Computed values

formula	space group	functional	volume [Å^3/atom]	measured
Ni9Sn2Sb (nickel tin antimonide)	P4/mmm	DFT-r2SCAN	12.5	-
La3Rh2IrSn3 intermetallic	P-62m	DFT-r2SCAN	23.1	-
RbK2YI6	R3	r2SCAN+rVV10	47.4	-
Ca2Cu	Pnma	DFT-r2SCAN	28.2	-
Mg2Pd8Sb (magnesium palladium antimonide)	C2/m	DFT-r2SCAN	15.7	-
SrMnAuP (strontium manganese gold phosphide)	P4/nmm	DFT-r2SCAN	21.7	-
Hf2CoP (hafnium cobalt phosphide)	P21/m	DFT-r2SCAN	16.0	-
tundrite Na2Ce2TiSiO12C2	-	r2SCAN+U	12.2	volume = 12.24 Å³/atom (diffraction)
BaSn5Te7 (barium tin telluride)	Cmcm	r2SCAN+rVV10	33.2	-
Ni5CuSb2 (nickel copper antimonide)	I4/mmm	DFT-r2SCAN	12.8	-
Ba2Pd4AuSn3	P-4m2	DFT-r2SCAN	24.1	-
Ni5Pd3 intermetallic	P4/mmm	DFT-r2SCAN	12.3	-
Hf2MoFe5B2 (hafnium molybdenum iron boride)	P4/mbm	DFT-r2SCAN	11.6	-
LaYCo3	Cmcm	DFT-r2SCAN	20.1	-
FeIr2Cu intermetallic	C2/m	DFT-r2SCAN	13.3	-
HfNa2Se2S	C2/m	DFT-r2SCAN	22.6	-
Mn2RhPd intermetallic	Cmmm	DFT-r2SCAN	14.3	-
CdZnO2 (cadmium zinc oxide)	Cm	DFT-r2SCAN	13.0	-
Ti5AuGa2 intermetallic	I4/mcm	DFT-r2SCAN	16.7	-
Tl2NdSmS4 (thallium neodymium samarium sulfide)	P2/m	r2SCAN+rVV10	27.2	-
RbKUS4	Cmcm	r2SCAN+rVV10	30.3	-
CuSrTeO6	P312	DFT-r2SCAN	13.6	-
CuAl2 intermetallic	Pnma	DFT-r2SCAN	14.6	CuAl2 (I4/mcm): volume = 14.96 Å³/atom (diffraction)
Y2NiPdAl4 intermetallic	Amm2	DFT-r2SCAN	18.5	-